DFT results

The (110) surface of CaZnSn [F-43m] (4.7 Å film) was studied in r2SCAN, where its mean distance to the closest neighbouring atom equals 2.792 Å, its film thickness (nucleus to nucleus) equals 2.932 Å and its smallest interatomic separation equals 2.746 Å. In the lab, PbCl2 (Pnma) shows a band gap of 4.86 eV (probably a direct gap, at an unstated temperature, from optical spectra, on microcrystals embedded in NaCl). a cotunnite lead chloride(001) slab [No. 62] (14.9 Å film) was studied in r2SCAN, where its theoretical bandgap energy equals 3.31 eV. A neutral As vacancy in Pa3As4 [I-43d] (28-atom cell, As-rich) was studied in PBEsol, where its ΔE_f equals 3.26 eV. Within r2SCAN, Li substituting for Ag in Mg2Sc3Ag [P4/mmm] (11.1% Li) is found to have a cell length a of 3.515 Å, a c of 10.74 Å, a mean distance between the dopant and its 8 nearest neighbours of 3.007 Å and a relative change in volume per atom of 0.259 %.